* Sr₂BaS₃ [Immm]: LDA volume 27.5 Å³/atom
* A15 V3Ir [Pm-3n], +3.6% biaxial strain in the (111) plane: r²SCAN+D3(BJ) volume 13.8 Å³/atom; vs observed: unstrained V3Ir (Pm-3n): volume 13.70 Å³/atom (diffraction)
* Mn₃Si₄ [I4/mmm]: r²SCAN (remark: without LO-TO splitting) highest Γ-point phonon frequency 497 1/cm
* NiZrF6 [Fm-3m], +1.5% biaxial strain in the (001) plane: HSE06 lowest optical phonon frequency at Γ (imaginary shown as negative) 48.97 1/cm
* Ba2Sn3O8 [C2/m], +1.5% biaxial strain in the (001) plane: LDA (VWN) theoretical smallest direct gap 2.641 eV
* Li2PbGeTe2SSe [Cm]: PBEsol directionally averaged hole effective mass (harmonic mean) 0.493 m₀, G_VRH 12.50 GPa, isotropic Young's modulus in the Voigt–Reuss–Hill (VRH) scheme 31.19 GPa, highest Gamma-point phonon wavenumber of the calculated cell 358.6 1/cm, energy of mixing ΔE_mix (reference states: Li₂PbGeS₃Se and Li₂PbGeTe₃Se, both in space group Cm) 6.735 meV atom⁻¹, Poisson's ratio (Hill) 0.247
* Cd₆Ni₃RhCo₂ [Immm]: SevenNet-l3i5 (machine-learned potential) G_VRH 23.46 GPa, isotropic Young's modulus in the Voigt–Reuss–Hill (VRH) scheme 66.33 GPa, Poisson's ratio (Hill) 0.414, longitudinal acoustic velocity (polycrystalline average) 4.117 km/s, transverse sound velocity v_t of the polycrystalline aggregate 1.577 km/s, Debye temperature from elastic constants 212.6 K
* Cr6O [P-31m]: PET-MAD-S 1.6 (machine-learned potential) volume 10.8 Å³/atom
* molybdenum [Fddd]: r²SCAN near-Fermi-level density of states (DOS, window half-width ≈ 0.2 eV) 0.691 states/eV per atom, average Fermi velocity 5.209 10⁵ m/s
* ZnPbMg₂Se₄ [I4̄2m]: HISS+SOC lowest optical phonon frequency at Γ (imaginary shown as negative) 54.70 1/cm
* ZrLaSbO₆ [P312]: DD-r²SCANH theoretical smallest direct gap 6.224 eV
* SnLa₄SeS₂ [I4̄m2]: PBEsol bulk elastic modulus 71 GPa